Computed values

MgCuZnCdSe4 (I-4, no. 82), at p = 6 GPa by HSE06 (remark: doubtful: it relaxed to a cell whose proportions differ from the given one's by over 8%) → near-Fermi-level density of states (DOS, window half-width ≈ 0.2 eV) 0.487 states/eV per atom
Y2Pd2O5 (P4_2/m, no. 84) by r2SCAN+D3(BJ)-ATM → average high-frequency dielectric constant 6.511, long-wavelength index of refraction (isotropic average) 2.552
HfSSe (P63mc) by HSE06+D3(BJ) → calculated electronic band gap 1.3 eV
Pd2PtAu (P4/mmm, no. 123) by r²SCAN (remark: without LO-TO splitting) → highest-frequency Γ mode without LO–TO splitting 192 cm^-1
VZn2Ga (P4/mmm, no. 123) by PBEsol → θ_D from elastic constants 457.7 K
SnTiS2Se2 (P3m1, no. 156) by r2SCAN+rVV10 (remark: doubtful: the gap is so narrow that the bands may be inverted) → harmonic average of the effective mass of holes over crystal directions 0.194 m_0
Pd2CuSn (I4/mmm, no. 139) by MACE-MPA-0 (machine-learned potential) (remark: without LO-TO splitting) → highest-frequency Γ mode without LO–TO splitting 174 cm^-1
VZn3 (P6_3/mmc, no. 194) by r²SCAN → near-Fermi-level density of states (DOS, window half-width ≈ 0.2 eV) 0.350 states/eV per atom, highest spin magnetic moment among all atomic sites 1.282 μ_B
Cu4TiTe4 (I-42m, no. 121), +0.75% strain applied along the [110] axis by r²SCAN → low-frequency dielectric constant 13
B2 iron monosilicide, biaxial ε_∥ = -1%, (110) plane by r²SCAN → softest optical mode frequency at q = 0 (negative if unstable) 325.9 cm^-1
Ga3AlN3P (R3m, no. 160), biaxial ε_∥ = +2%, (0001) plane by MACE-MPA-0 (machine-learned potential) → volume per atom 14 Å³/atom
Cd3Sb2S4Te2 (R-3m) by HSE06 → calculated direct band gap 1.460 eV, harmonic average of the effective mass of holes over crystal directions 0.586 m_0
NiAgCu2 (P4mm, no. 99) by PBEsol → bulk elastic modulus 164 GPa
Zn2Sn2AsBiSb2 (C2, no. 5) by PET-MAD-S 1.6 (machine-learned potential) → volume per atom 30 Å³/atom
LiFe2IO6 (R3, no. 146) by LDA+U → calculated electronic band gap 1.7 eV
MgAt2 (P4_2/nmc, no. 137) by rVV10 → calculated electronic band gap 1.8 eV
PbCdS2 (P3m1) by HISS → calculated direct band gap 2.515 eV
BaCu2GeS4 (P3_121, no. 152), under biaxial strain of +1.6% in the (0001) plane, other dimensions fixed by TASK → calculated direct band gap 1.825 eV; vs experimental value: unstrained BaCu2GeS4 (P3121): band gap 2.47 eV (powder)
PdAuCu2 (R3m, no. 160) by EAM (force field) → elastic stiffness coefficient c44 32.57 GPa, Poisson's ratio ν_H in the Hill approximation 0.397, isotropic aggregate V_P 3.942 km s⁻¹, transverse elastic wave velocity in the polycrystal 1.627 km s⁻¹, θ_D from elastic constants 226.5 K
AlSiTe (R-3m, no. 166), +4.5% shear deformation between [1-100] and [0001] by rev-vdW-DF2 → strain energy E_s 2.511 meV atom⁻¹, shearing stress (τ) 0.688 GPa
LiRhO2 (R3m, no. 160) by HSE06 → calculated direct band gap 3.187 eV
AlBN2 (Pmn2_1, no. 31) by PET-OMAD-S (machine-learned potential) → bulk elastic modulus 255 GPa
CuZn2GaTe4 (I-42m), on the lattice of CuCd2GaTe4 by r2SCAN0 → calculated electronic band gap 2.0 eV
B2 ScRh by PBEsol → isotropic aggregate V_P 5.591 km s⁻¹, transverse elastic wave velocity in the polycrystal 2.858 km s⁻¹, θ_D from elastic constants 376.8 K; vs experimental value: Debye temperature 409 K (CsCl type, calorimetric, extrapolated to 0 K)
Mg7ZnSi4 (P-43m) by SCAN → heat of formation -0.1 eV atom⁻¹
VRhGe (F-43m, no. 216) by r²SCAN → conduction-band effective mass 0.38 m_0
Li2HgBr4 (I-42m), at 1 GPa by r2SCAN+D4 → low-frequency dielectric constant 7
Cs2KRbSe2 (P-4m2, no. 115) by r²SCAN → conduction-band effective mass 0.34 m_0
LaNbSe4 (C2/c, no. 15) by PBEsol → softest optical mode frequency at q = 0 (negative if unstable) 40.82 cm^-1
InGeSbSe4 (R3m, no. 160), +2.25% shear deformation between [11-20] and [0001] by rVV10 → softest optical mode frequency at q = 0 (negative if unstable) 35.75 cm^-1
ReRh2 (Immm, no. 71) by PET-OMat-S (machine-learned potential) → volume per atom 14 Å³/atom
Fr2Tl2IBr3 (Pm, no. 6) by r²SCAN → heat of formation -1.5 eV atom⁻¹